{"compound": "CaS3 (calcium sulfide)", "space_group": "Aea2", "system": "-1.5% biaxial strain in the (001) plane", "method": "r2SCAN meta-GGA", "lattice constant a [Å]": 6.621, "lattice constant b [Å]": 7.672, "lattice constant c [Å]": 6.954, "density [g/cm³]": 2.562, "mean distance to the nearest neighbour [Å]": 2.268, "shortest distance from S to its first shell of neighbours [Å]": 2.072}
{"compound": "Gd2Si2O7", "space_group": "C2/m", "system": "at 5 GPa", "method": "rigid-ion Morse (force field)", "lowest optical phonon at the zone centre (negative if imaginary) [cm⁻¹]": 97.23}
{"compound": "IrSbS", "space_group": "P213", "system": "on the lattice of CoSbS", "method": "r2SCAN meta-GGA", "mean distance to the nearest neighbour [Å]": 2.374, "mean distance from the Ir site to its 6 nearest neighbours [Å]": 2.431}
{"compound": "intermetallic MgLa2", "space_group": "Cmcm", "method": "MS1", "density of states within about 0.2 eV of the Fermi level [states/eV per atom]": 1.110}
{"compound": "Rb2PbZnF6 (rubidium lead zinc fluoride)", "space_group": "Fm-3m", "method": "r2SCAN meta-GGA", "volume [Å³ per atom]": 17.4}
{"compound": "intermetallic Ti2PtAu", "space_group": "P4/mmm", "system": "on the lattice of Ti2PtPd", "method": "LDA (VWN)", "density of states within about 0.2 eV of the Fermi level [states/eV per atom]": 1.107, "mean Fermi velocity [10⁵ m/s]": 3.923, "largest spin moment on one atom [μB]": 0.000}
{"compound": "NbTlOBr4", "space_group": "C2", "system": "at 4 GPa", "method": "rev-vdW-DF2", "volume [Å³ per atom]": 24.2}
{"compound": "intermetallic NiAl4", "space_group": "R-3m", "method": "HSE06 hybrid DFT", "calculated band gap [eV]": 0.00}
{"compound": "CuGeNS", "space_group": "P63mc", "method": "BEEF-vdW", "density of states within about 0.2 eV of the Fermi level [states/eV per atom]": 0.150}
{"compound": "MoNbCN", "space_group": "R3m", "system": "at 5 GPa", "method": "GGA-PBEsol", "density of states within about 0.2 eV of the Fermi level [states/eV per atom]": 0.398, "mean Fermi velocity [10⁵ m/s]": 5.241}
{"compound": "CuAlCl4 (copper aluminum chloride)", "space_group": "I-4", "method": "LDA+U", "lowest optical phonon at the zone centre (negative if imaginary) [cm⁻¹]": 70.27}
{"compound": "Zr4GeSi", "space_group": "I422", "system": "-4.5% biaxial strain in the (100) plane", "method": "GGA-PBEsol", "volume [Å³ per atom]": 18.0}
{"compound": "CuAg2AsO4", "space_group": "P1", "method": "GGA-PBEsol", "formation energy [eV per atom]": -0.64}
{"compound": "BaSeBr", "space_group": "Immm", "method": "SevenNet-0 (machine-learned potential)", "volume [Å³ per atom]": 37.5}
{"compound": "Ca2ZnO3 (calcium zinc oxide)", "space_group": "P-3m1", "method": "GW (G0W0 from r2SCAN)", "calculated band gap [eV]": 5.08}
{"compound": "ordered Ga0.5Al0.5N", "space_group": "R-3m", "system": "at 12 GPa", "method": "PBEsol on HSE06 bands + spin-orbit coupling", "electron mobility at 300 K (mean over directions) [cm²/(V s)]": 622.3, "electron mobility at 300 K (in the basal plane) [cm²/(V s)]": 588.3, "electron mobility at 300 K (along c) [cm²/(V s)]": 690.5, "hole mobility at 300 K (mean over directions) [cm²/(V s)]": 48.11, "hole mobility at 300 K (in the basal plane) [cm²/(V s)]": 48.53, "hole mobility at 300 K (along c) [cm²/(V s)]": 47.26, "measured": "Ga0.5Al0.5N (alloy, P63mc): electron mobility 74 cm²/(V s) (film, 4.4e+18 carriers per cm³, n-type, Si-In co-doped), electron mobility 33.6 cm²/(V s) (film, doped, 1.4e+18 carriers per cm³, 295 K, Hall mobility, van der Pauw Hall effect); Ga0.5Al0.5N (alloy, wurtzite, P63mc): hole mobility 2.7 cm²/(V s) (film, 2.2e+17 carriers per cm³, p-type, Mg-doped, on AlN/sapphire template)"}
{"compound": "intermetallic Zr6Cr3Ir2Pd", "space_group": "Cmmm", "method": "TM", "magnetic moment [μB per atom]": 0.25}
{"compound": "MoFe3Si2 (molybdenum iron silicide)", "space_group": "P4/mmm", "method": "GGA-PBEsol", "density of states within about 0.2 eV of the Fermi level [states/eV per atom]": 0.570, "shear modulus (Hill average) [GPa]": 150.7, "Young's modulus (Hill average) [GPa]": 382.9, "elastic constant C11 [GPa]": 494.2, "elastic constant C12 [GPa]": 141.2, "elastic constant C13 [GPa]": 200.9}
{"compound": "Mg3CdO4", "space_group": "P-6m2", "method": "GGA-PBEsol", "volume [Å³ per atom]": 12.4}
{"compound": "SnPtSe4 (tin platinum selenide)", "space_group": "P2/m", "method": "DFT-LDA", "density of states within about 0.2 eV of the Fermi level [states/eV per atom]": 0.382}
{"compound": "YVCu2Te4 (yttrium vanadium copper telluride)", "space_group": "P2/m", "method": "PET-OMat-S (machine-learned potential)", "remark": "without LO-TO splitting", "highest zone-center phonon [cm⁻¹]": 189}
{"compound": "Au2ZnSnS3Te", "space_group": "Cm", "method": "r2SCAN meta-GGA", "lowest optical phonon at the zone centre (negative if imaginary) [cm⁻¹]": -28.75}
{"compound": "intermetallic PtZn2Al", "space_group": "P4/mmm", "method": "BEEF-vdW", "density of states within about 0.4 eV of the Fermi level [states/eV per atom]": 0.272}
{"compound": "AgHg2GaS4 (silver mercury gallium sulfide)", "space_group": "I-42m", "system": "+2% biaxial strain in the (001) plane, other dimensions held", "method": "HSE06 hybrid DFT", "lowest optical phonon at the zone centre (negative if imaginary) [cm⁻¹]": 28.70}